Task: estimate the GFN1-xTB (tight binding) result for rhombohedral CoNiSi<sub>4</sub> [R-3m, no. 166] (-0.5% uniaxial strain along [1-100]).
Answer: volume 14.2 Å³/atom

Q: What does GGA-PBEsol give for hexagonal TiCrP [P-62m, no. 189] (at 20 GPa)?
A: The volume is 11.5 Å³/atom.
Measurements on TiCrP (P-62m) at ambient pressure find a volume of 12.96 Å³/atom (diffraction).